Calculated properties

Crystal & Symmetry & Case & measured & Functional & Volume [Å3/atom] \\
\hline
K3CuSb2 & P21 & no spin & - & r²SCAN & 35.1 \\
Sc6Ni8Pt8Si7 & Fm-3m & - & - & r²SCAN & 14.1 \\
Ti2Cr2GaC3 & P63/mmc & - & - & GGA-PBEsol & 10.4 \\
HfSnSe3 & R3m & - & - & rev-vdW-DF2 & 26.7 \\
CrRuO5 & Immm & - & - & r2SCAN+rVV10 & 10.9 \\
CdAl3Sb5 & C2 & - & - & r2SCAN+rVV10 & 30.8 \\
GeTaS4 & C2/m & - & - & r2SCAN+rVV10 & 22.2 \\
Mo3O5(OH) & P21/c & - & - & r²SCAN & 10.1 \\
Mn3GaC & Pm-3m & - & volume 11.83 Å³/atom (diffraction) & r²SCAN & 12.6 \\
ordered Sn0.25Ge0.25Si0.5 & P21/m & - & - & r²SCAN & 24.8 \\
ThAu2P2 & P-3m1 & - & - & r²SCAN & 20.8 \\
La2VTe4 & C2/m & - & - & r2SCAN+rVV10 & 30.3 \\
Bi2GaSnTe6 & P-1 & - & - & r2SCAN+rVV10 & 33.8 \\
PdGa2O5 & C2/c & - & - & r²SCAN & 10.2 \\
MnTiN2 & P3m1 & - & - & r²SCAN & 10.6 \\
ordered NiSe0.5S0.5 & P21/m & - & - & r2SCAN+rVV10 & 15.4 \\